First-principles data

## stishovite (SiO2) (P42/mnm), +3% uniaxial strain along [110]
CHGNet 0.3.0 (machine-learned potential) results
atomic volume: 8 Å³ per atom
experiment: unstrained SiO2 (P42/mnm): volume = 7.77 Å³/atom (diffraction)

## ε-TaN (P-62m), +0.75% biaxial strain in the (10-10) plane
DFT-LDA results
density of states within about 0.2 eV of the Fermi energy: 0.103 states/eV per atom

## Fe2CoPd (P4/mmm), -3.6% biaxial strain in the (001) plane, other dimensions held
EAM (force field) results
energy relative to the unstrained structure: 37.94 meV per atom
average in-plane normal stress (+ tensile, − compressive): -14.69 GPa

## Zr6BSnSi (P-6)
WC results
density of states within about 0.4 eV of the Fermi energy: 0.741 states/eV per atom

## TiN, +1.6% biaxial strain in the (111) plane
PET-MAD-S 1.6 (machine-learned potential) results
atomic volume: 10 Å³ per atom
experiment: unstrained TiN (Fm-3m): volume = 9.51 Å³/atom (diffraction)

## CoPt2Cu (Pmmm)
EAM (force field) results
bulk modulus B: 215 GPa

## ordered Ga0.5Al0.5As (P3m1)
DFT (PBE) results
bulk modulus B: 63 GPa

## PtNi2 (I4/mmm)
r2SCAN meta-GGA results
density of states within about 0.2 eV of the Fermi energy: 1.196 states/eV per atom
⟨v_F⟩: 3.381 10⁵ m/s
spin polarization around the Fermi energy: -70.39 %
maximum site-projected spin moment: 0.900 μ_B

## AuCuSn2 (P3m1)
r2SCAN meta-GGA results
atomic volume: 21 Å³ per atom

## ScGaAl2O6 (R3)
WC results
remark: doubtful: it includes the strain energy of another functional's geometry
formation energy per atom: -2.9 eV/atom

## Sc2GaAlO6 (P-6m2)
HSE06 hybrid DFT results
calculated E_g: 5.0 eV

## NbMoAl6 (Cmmm)
r2SCAN meta-GGA results
atomic volume: 15 Å³ per atom

## Al4PAs3 (Amm2), -1.6% biaxial strain in the (001) plane
DFT (PBEsol) results
atomic volume: 22 Å³ per atom

## WSeTe (P63mc)
GW (G₀W₀@PBE) results
calculated E_g: 1.1 eV

## Au3Ag2In2Bi3 (C2/m), +4.5% shear strain between [100] and [010]
DFT (PBEsol) results
mean nearest-neighbor separation: 2.818 Å
smallest first-neighbour distance of gold: 2.741 Å
maximum first-shell Au–neighbour separation r_max: 3.191 Å

## ordered Sn0.5Ge0.5 (Pmna), +1% biaxial strain in the (001) plane, other dimensions held
r2SCAN meta-GGA results
density of states within about 0.2 eV of the Fermi energy: 0.070 states/eV per atom
energy relative to the unstrained structure: 1.824 meV per atom
average in-plane normal stress (+ tensile, − compressive): 1.163 GPa

## C15 TaV2 (Fd-3m)
RPBE results
atomic volume: 15 Å³ per atom
experiment: volume = 15.29 Å³/atom (diffraction)

## BiTe (P-3m1), +2.4% biaxial strain in the (0001) plane
PBE+D3(BJ) results
energy relative to the unstrained structure: 7.459 meV per atom
average in-plane normal stress (+ tensile, − compressive): 1.443 GPa

## ordered Sn0.5Ge0.5Se (Pmc21), +1.5% biaxial strain in the (001) plane
rev-vdW-DF2 results
atomic volume: 26 Å³ per atom

## Rh (Fm-3m)
GFN1-xTB (tight binding) results
bulk modulus B: 192 GPa
experiment: bulk modulus = 270.5 GPa (fcc)

## 3C-SiC (F-43m)
PBEsol+D3(BJ) results
G_VRH: 188.6 GPa
Young's modulus (Voigt–Reuss–Hill average): 442.3 GPa
total-energy difference E − E_P63mc: 0.49 meV per atom
Poisson's ratio from the Hill-averaged bulk and shear moduli: 0.172
empirically predicted hardness H_V: 28.48 GPa
experiment: shear modulus = 192 GPa (zinc blende (3C, beta), quoted earlier experiment), Young's modulus = 490 GPa (whiskers, mostly beta), Poisson's ratio = 0.17 (β), microindentation hardness = 25.5 GPa (β)

## ST12 C
GW (G₀W₀@PBE) results
calculated E_g: 6.3 eV
experiment: C (phase not stated): band gap = 5.5 eV (293 K, insulating carbon)

## PtSTe (F-43m)
revPBE results
calculated E_g: 0.7 eV

## RuNi (R-3m), +0.8% biaxial strain in the (0001) plane
DFT-LDA results
remark: doubtful
average in-plane normal stress (+ tensile, − compressive): 4.939 GPa

## sidorenkite (Na3MnCPO7), +2% uniaxial strain along [001]
mBJ results
magnetic moment: 0.4 Bohr magnetons per atom

## IrSi2 (Fm-3m), +2.4% uniaxial strain along [001]
r2SCAN meta-GGA results
atomic volume: 15 Å³ per atom

## In2B3N3As2 (Cm), at 5 GPa
DFT (PBE) results
density of states within about 0.2 eV of the Fermi energy: 0.156 states/eV per atom

## ordered Si1.5Ge0.5C (Imm2)
DFT (PBE) results
calculated E_g: 0.0 eV

## InAl2P3 (R3), on the lattice of InGa2P3
HSE06@PBE results
calculated E_g (direct): 2.538 eV

## In4Te2SeS (P3m1), +1.5% biaxial strain in the (0001) plane
PBE+D3(BJ) results
atomic volume: 32 Å³ per atom

## Sb3B5N8 (P3m1)
r2SCAN+D3(BJ)-ATM+SOC results
calculated E_g: 0.0 eV

## MgZnO2 (P3m1), -1.5% uniaxial strain along [11-20]
DFT (PBE) results
harmonic average of the effective mass of holes over crystal directions: 0.885 m0
energy relative to the unstrained structure: 1.133 meV per atom
axial stress under uniaxial loading (tensile positive): -1.886 GPa